Computed values

## ordered Zr₀.₂₅Ti₀.₇₅O₂ [#8]
PET-MAD-S 1.6+D3(BJ) (machine-learned potential) results
atomic volume: 12.0 Å³ per atom

## MoC [P3m1], +1.5% biaxial strain in the (0001) plane
DFT (LDA) results
atomic volume: 11.6 Å³ per atom

## HfAu [#221]
DFT (r2SCAN) results
atomic volume: 19.2 Å³ per atom

## CuPt-ordered In₀.₅Ga₀.₅As
DFT-PBEsol results
atomic volume: 25.4 Å³ per atom

## Mg3Sc3Tl2 [Amm2]
DFT (LDA) results
atomic volume: 21.2 Å³ per atom

## wurtzite magnesium oxide
PBE+D3(BJ) results
atomic volume: 11.8 Å³ per atom
measured: MgO (Fm-3m): volume = 9.34 Å³/atom (296 K, diffraction)

## ordered SnHf₀.₅Ti₀.₅O₃ [#38]
PET-MAD-S 1.6 (machine-learned potential) results
atomic volume: 13.6 Å³ per atom

## Au₃Ag₃Sn₂ [#187]
DFT-PBEsol results
atomic volume: 18.4 Å³ per atom